Computed values

| Crystal | Space group | System | Functional | Remark | Result | observed |
|---|---|---|---|---|---|---|
| tetragonal strontium titanate | I4/mcm | Zn_{Ti}, site fraction 1/8 | LDA+U | doubtful: the moment doesn't fit the electron count, so bands are partly filled on this k-mesh | calculated widest gap near the Fermi level 2.016 eV; calculated gap between filled and empty levels 0.000 eV | undoped SrTiO3 (perovskite, I4/mcm): band gap 3.26 eV (single crystal, 3 K, optical absorption) |
| AcHBrI | R3m | S_{Br}, site fraction 1/7 | HSE06+SOC | - | calculated widest gap near the Fermi level 3.621 eV; net spin moment of the cell 0.948 μB; largest spin moment on one atom 0.444 μB; largest orbital moment on one atom, in size 0.008 μB | - |
| silver thiophosphate | Pmn2_1 | Cr_{P}, site fraction 1/4 | HSE06 | - | calculated widest gap near the Fermi level 1.210 eV; calculated gap between filled and empty levels 0.371 eV; net spin moment of the cell 1 μB; largest spin moment on one atom 1.884 μB | undoped Ag3PS4 (Pmn21): band gap 2.43 eV (powder, diffuse reflectance) |
| GeBi4STe6 | P-3m1 | - | r²SCAN+rVV10 | - | calculated widest gap near the Fermi level 0.587 eV; calculated gap between filled and empty levels 0.587 eV | - |
| MnBa3Ge2O8 | P-3m1 | V_{O}⁰ (2-fold site), periodic cell with 28 atoms | HSE06 | - | calculated widest gap near the Fermi level 3.468 eV; calculated gap between filled and empty levels 3.468 eV; net spin moment of the cell 10 μB; largest spin moment on one atom 4.580 μB | - |
| Cs2SrMgBi2 | P-4m2 | - | AM05 | - | calculated widest gap near the Fermi level 0.587 eV; calculated gap between filled and empty levels 0.587 eV | - |
| LuH2O2Cl | Pnma | N_{O} (site 1 of 2), site fraction 1/16 | r²SCAN+D3(BJ)-ATM | - | calculated widest gap near the Fermi level 3.422 eV; calculated gap between filled and empty levels 1.289 eV | - |
| nickel orthosilicate | Fd-3m | Re_{Si}, site fraction 1/8 | SCAN+rVV10 | doubtful | calculated widest gap near the Fermi level 1.596 eV; calculated gap between filled and empty levels 0.000 eV | - |
| GaInO3 II | - | As_{Ga}, site fraction 1/6 | DD-r²SCANH | - | calculated widest gap near the Fermi level 2.896 eV; calculated gap between filled and empty levels 2.896 eV | undoped GaInO3 (β-Ga2O3 type, C2/m): band gap 3.3 eV (approximate) |
| beta-BeH2O2 | - | Se_{O} (site 2 of 2), site fraction 1/16 | HSE06 | - | calculated widest gap near the Fermi level 5.086 eV; calculated gap between filled and empty levels 5.086 eV | - |
| ScCa2SbO6 | P2_1/c | - | EV93 | - | calculated widest gap near the Fermi level 4.180 eV; calculated gap between filled and empty levels 4.180 eV | - |
| scheelite-type BaMoO4 | I41/a | Cd substituting for Mo, 1 in 4 | PBEsol | doubtful | calculated widest gap near the Fermi level 2.794 eV | undoped BaMoO4 (scheelite, I41/a): optical gap 4.47 eV (powder, ball-milled 30 min at 850 rpm, crystallite size 27 nm, UV-Vis absorption) |
| GaInPAs | P-4m2 | As_{P}⁰ (next to 4 Ga), periodic cell with 32 atoms | HSE06 | - | calculated widest gap near the Fermi level 1.171 eV; calculated gap between filled and empty levels 1.171 eV | - |
| tin(II) bromide | Pnma | - | GW (G0W0@r²SCAN) | - | calculated widest gap near the Fermi level 3.491 eV; calculated gap between filled and empty levels 3.491 eV | band gap 3.4 eV |
| HPbOI | Pnma | - | HSE06 | - | calculated widest gap near the Fermi level 3.698 eV; calculated gap between filled and empty levels 3.698 eV | - |
| K2HfTeO6 | Fm-3m | - | DD-r²SCANH | - | calculated widest gap near the Fermi level 5.656 eV; calculated gap between filled and empty levels 5.656 eV | - |
| monoclinic aluminum niobate | C2/m | Re_{Nb}, site fraction 1/6 | PBEsol | doubtful | calculated widest gap near the Fermi level 2.382 eV | - |
| ZnHgTe2 | Pna2_1 | - | HSEsol | - | calculated widest gap near the Fermi level 0.901 eV; calculated gap between filled and empty levels 0.901 eV | - |
| cubic yttrium oxide | - | As_{O}, site fraction 1/24 | HSE06 | - | calculated widest gap near the Fermi level 1.742 eV; calculated gap between filled and empty levels 1.742 eV; net spin moment of the cell 1 μB; largest spin moment on one atom 0.302 μB | undoped Y2O3 (Ia-3): band gap 5.7 eV |
| MoW3Se2Te6 | P3m1 | - | RS-DDH | - | calculated widest gap near the Fermi level 0.717 eV; calculated gap between filled and empty levels 0.717 eV | - |
| AlIn3Sb4 | C2 | - | LAK | - | calculated widest gap near the Fermi level 0.672 eV; calculated gap between filled and empty levels 0.672 eV | - |
| Ga2In2P3As | P1 | In_{Ga}⁰ (site 4 of 4), periodic cell with 32 atoms | CAM-B3LYP | - | calculated widest gap near the Fermi level 3.714 eV; calculated gap between filled and empty levels 3.714 eV | - |
| AlIn3P4 | I-42m | Ga_{In} (site 1 of 2), site fraction 1/12 | HSE06 | - | calculated widest gap near the Fermi level 2.082 eV; calculated gap between filled and empty levels 2.082 eV | AlIn3P4 (alloy, P63mc): band gap 2.05 eV (nanostructure, 300 K, cathodoluminescence) |
| scheelite-type yttrium orthovanadate | - | - | GAM | - | calculated widest gap near the Fermi level 2.603 eV; calculated gap between filled and empty levels 2.603 eV | YVO4 (I41/amd): band gap 3.78 eV (optical absorption) |